compound	space group	method	result	expt.
Pt	Im-3m	r2SCAN	unscreened plasma energy of free electrons 9.65 eV; lowest plasmon 23.08 eV; plasmonic quality −ε1/ε2 at 633 nm 1.7; sunlight absorbed by an opaque piece 18 %; daylight through a 10 nm film 22 %; mean interband ε2 from 800 to 2500 nm 37	Pt (Fm-3m): plasma energy = 5.15 eV (Drude fit by eye to infrared optical constants)
orthorhombic Ca₃Mg₄Pt₄	Immm, No. 71	r2SCAN	unscreened plasma energy of free electrons 3.72 eV; least unscreened plasma energy over polarisations 2.96 eV; lowest plasmon 8.73 eV; plasmonic quality −ε1/ε2 at 633 nm 0.55; sunlight absorbed by an opaque piece 38 %; daylight through a 10 nm film 33 %	-
double perovskite Ba₂NiOsO₆	-	r2SCAN+U	unscreened plasma energy of free electrons 1.44 eV; lowest plasmon 0.74 eV; width of clear window above plasmon 1.75 eV; sunlight absorbed by an opaque piece 79 %; daylight through a 10 nm film 81 %; mean interband ε2 from 800 to 2500 nm 0.13	-
tetragonal Sc₂MgGa₉	P4/mmm, No. 123	r2SCAN	unscreened plasma energy of free electrons 6.61 eV; least unscreened plasma energy over polarisations 6.51 eV; lowest plasmon 14.34 eV; plasmonic quality −ε1/ε2 at 633 nm 0.65; sunlight absorbed by an opaque piece 24 %; daylight through a 10 nm film 11 %	-
cubic Ti₆IrZn	Pm3̄, No. 200	r2SCAN	unscreened plasma energy of free electrons 2.69 eV; lowest plasmon 16.17 eV; plasmonic quality −ε1/ε2 at 633 nm 0.28; sunlight absorbed by an opaque piece 38 %; daylight through a 10 nm film 23 %; mean interband ε2 from 800 to 2500 nm 53	-
monoclinic La₃AuAl₃	C2/m, No. 12	r2SCAN	unscreened plasma energy of free electrons 1.98 eV; least unscreened plasma energy over polarisations 1.73 eV; lowest plasmon 12.13 eV; plasmonic quality −ε1/ε2 at 633 nm 0.04; sunlight absorbed by an opaque piece 43 %; daylight through a 10 nm film 23 %	-
tetragonal CaHfRh₂	P4/mmm, No. 123	r2SCAN	unscreened plasma energy of free electrons 4.52 eV; least unscreened plasma energy over polarisations 4.09 eV; lowest plasmon 11.14 eV; plasmonic quality −ε1/ε2 at 633 nm 0.29; sunlight absorbed by an opaque piece 41 %; daylight through a 10 nm film 40 %	-
MoFe₂ Laves phase	P6₃/mmc, No. 194	r2SCAN	unscreened plasma energy of free electrons 3.07 eV; lowest plasmon 9.67 eV; sunlight absorbed by an opaque piece 38 %; daylight through a 10 nm film 12 %; width of hyperbolic range 0.00 eV; mean interband ε2 from 800 to 2500 nm 48	-